Q: What does r²SCAN give for CaCd$_{2}$TeO$_{6}$ (Pc)?
A: The cell volume per atom is 13 A^3/atom.

Task: estimate the r²SCAN result for Pt$_{3}$Ga$_{3}$Ge$_{4}$ (Im$\bar{3}$m).
Answer: formation energy from the elements -0.3 eV atom⁻¹

Task: estimate the VASP (PBEsol) result for 4H-SiC, doped with 10^18.9 cm⁻³ Al, grown at 2100 °C with anion share 0.8 (remark: in holes, at the solubility limit).
Answer: base-10 logarithm of the doping limit per cm³ 20.59

Q: What does GGA-PBEsol give for threefold vacancy in HfO2, 4 nm on 1 nm of SiO2 with a dipole of +0.4 V?
A: The equivalent oxide thickness is 1.90 nm.

Task: estimate the DFT code (LDA) result for Zr on nitride planes Al·Al·Al·Al·Al·Al·Al·Al·Al·Ga on GaN at +0.5% strain, In in channel plane 4 (remark: planes in order from the GaN).
Answer: sheet carrier density n$_{s}$ 40.2 10¹²/cm², mean energy barrier height 1.46 eV, smallest out-of-plane buckling of a nitride atomic layer 0.53 angstrom, depth of the two-dimensional electron system (2DES) 7.18 angstrom and subband level spacing ΔE$_{sub}$ 0.965 eV

Q: What does a learned potential, on slabs that it relaxed and DFT didn't give for ScNbO$_{4}$ (P$\bar{1}$)?
A: The weighted surface energy ⟨γ⟩ from the Wulff construction (slabs optimised with an ML potential, not with DFT) is 0.74 J/m², the fractional contribution of the dominant facet family to the Wulff surface area, using MLFF-relaxed rather than DFT-relaxed slabs is 35 %, the flatness of the Wulff construction from slabs optimized with a machine-learned interatomic potential and not with DFT is 1.01, the elongation of the equilibrium crystal shape from slabs relaxed with a machine-learned potential rather than DFT is 1.96 and the Wulff shape sphericity (MLIP-relaxed slabs, no DFT relaxation) is 0.84.

Task: estimate the an optimally tuned hybrid (PBE-based) result for RbK3Se4 (C2).
Answer: optimally tuned short-range exact-exchange fraction 52.4 % and quadratic spread of the Wannier function used to tune the functional 4.12 Å²

Q: What does r²SCAN give for Cs$_{2}$PO$_{3}$ (C2/m)?
A: The net magnetic moment μ is 0.0 Bohr magnetons per atom.

Q: What does r²SCAN give for KZr$_{2}$S$_{2}$ (R$\bar{3}$m) (spin-unpolarized)?
A: The cell volume per atom is 23 A^3/atom.

Task: estimate the Band-to-band tunnelling model with HSE06 gap and PBE momentum matrix elements result for a 30 µm, 2×10¹⁵ cm⁻³ doped 3C-BN drift region (remark: an upper limit).
Answer: log10(J$_{tunnel}$) at V$_{BR}$ -20 A/cm²

Q: What does HSE06 give for SnGe$_{2}$O$_{6}$ (P4$_{2}$/mnm)?
A: The theoretical direct band gap is 3.29 eV and the theoretical electronic band gap E$_{g}$ with SOC included is 3.29 eV.

Task: estimate the r²SCAN result for K$_{3}$Cu$_{8}$S$_{6}$ (C2/m).
Answer: cell volume per atom 18 A^3/atom
As measured, K3Cu8S6 (C2/m) has a volume of 18.72 Å³/atom (diffraction).

Q: What does the study of adsorption in HSE06+D4 (starting from r²SCAN's structures) give for the (100) surface plane of La$_{2}$Pr$_{2}$O$_{4}$Se$_{3}$ (Amm2)?
A: The energy of adsorption of hydrogen from D4-corrected HSE06 is 0.17 eV.

Task: estimate the r²SCAN result for the (102) surface plane of ZrVP (Pnma).
Answer: γ$_{surf}$ 2.4 J/m²

Task: estimate the r²SCAN result for Ba$_{2}$IrPt (P$\bar{3}$m1).
Answer: cell volume per atom 30 A^3/atom

Q: What does r²SCAN+rVV10 give for the (001) surface plane of PtP$_{2}$S$_{6}$ (C2)?
A: The χ (semilocal DFT) is 5.12 eV and the semi-local DFT ionization potential (IP) is 6.33 eV.

Task: estimate the r²SCAN result for Na2Zn2O3 (P21/c).
Answer: formation energy from the elements -1.6 eV atom⁻¹

Q: What does r²SCAN give for AcAlN$_{2}$ (P2$_{1}$/c)?
A: The D$_{calc}$ is 7.47 g/cm³ and the cohesion energy is 5.64 eV atom⁻¹.

Task: estimate the HSE06 result for BaIn$_{2}$O$_{4}$ (P2/c).
Answer: theoretical band gap 3.7 eV
Measurements on BaIn2O4 (monoclinic, P21/c) find a band gap of 2.8 eV (powder, diffuse reflectance).

Task: estimate the r²SCAN+rVV10 result for BaGa$_{2}$SiTe$_{6}$ (C2/c) (spin-unpolarized).
Answer: theoretical band gap 0.5 eV

Q: What does VASP (PBEsol with hybrid band edges) give for Ge:Ga (N_Ga = 10^19.8 cm⁻³, T$_{growth}$ = 580 °C)?
A: The log10 of the free hole concentration p in cm⁻³ is 19.80 and the acceptor energy level is 0.00817 eV.

Q: What does r²SCAN+rVV10 give for Cd$_{3}$GeO$_{5}$ (P4/nmm)?
A: The cell volume per atom is 13 A^3/atom.

Task: estimate the r²SCAN+D4 result for CdCl$_{2}$ (P$\bar{3}$1m).
Answer: theoretical direct band gap 3.07 eV
As measured, CdCl2 (R-3m) has a band gap of 6.4 eV (single crystal, near-normal-incidence reflectance).

Q: What does r²SCAN give for B2 RuAl?
A: The D$_{calc}$ is 8.03 g/cm³, the energy relative to the most stable decomposition products is -75 meV atom⁻¹, the cohesion energy is 5.66 eV atom⁻¹ and the D(E$_{F}$) is 0.77 per eV per atom.
Experimentally, it has a density of 7.95 g/cm³ (B2).

Q: What does r²SCAN+rVV10 give for AsPSe$_{3}$ (P2$_{1}$/c)?
A: The D$_{calc}$ is 4.41 g/cm³, the energy relative to the most stable decomposition products is 2 meV atom⁻¹ and the cohesion energy is 3.04 eV atom⁻¹.

Task: estimate the r²SCAN result for Be$_{4}$P$_{6}$N$_{12}$Te (I$\bar{4}$3m).
Answer: shear modulus 112 GPa and Young's modulus E 274 GPa

Task: estimate the HSE06 result for NiAs-type MgSe.
Answer: theoretical band gap 3.4 eV
As measured, MgSe (zincblende, F-43m) has a band gap of 4.0 eV.

Task: estimate the r²SCAN+rVV10 result for Cs$_{4}$AuH$_{3}$ (Im$\bar{3}$m).
Answer: cell volume per atom 31 A^3/atom

Q: What does VASP (PBEsol) give for a Σ5(210) Ta bicrystal with C at the boundary?
A: The excess energy per unit grain boundary area is 0.880 J/m², the segregation energy of the least strongly bound solute atom is -1.03 eV and the expansion normal to the grain boundary is 0.466 angstrom.

Task: estimate the VASP (PBE) result for Au on the Pd(100) seed (+2% strain, 2 ML/s deposition at 400 K).
Answer: on-terrace diffusion activation energy E$_{a}$ 0.644 eV, migration barrier over a descending step 0.518 eV, decimal logarithm of the island density per square centimetre 12.77, uncovered seed fraction at 1 ML 3.70 % and fraction exchanged into the seed 1.40 %

Q: What does r²SCAN give for the (2$\bar{1}$$\bar{1}$3) surface plane of Mo$_{6}$SbS$_{8}$ (R$\bar{3}$) (remark: perhaps lowered by a distortion)?
A: The γ$_{surf}$ is 0.5 J/m².

Q: What does r²SCAN+rVV10 give for ScAu2In (Fm-3m)?
A: The D$_{calc}$ is 12.20 g/cm³, the energy relative to the most stable decomposition products is 8 meV atom⁻¹, the cohesion energy is 4.31 eV atom⁻¹ and the D(E$_{F}$) is 0.42 per eV per atom.